Calculated properties

With HSE06+D3(BJ), we obtain for MnI2 (manganese iodide) in C2/m (in the MnAt2 lattice) a calculated band gap of 3.43 eV. When MnI2 (P-3m1) is measured, the band gap is 4.4 eV (film, 1 layer, scanning tunnelling microscopy and spectroscopy).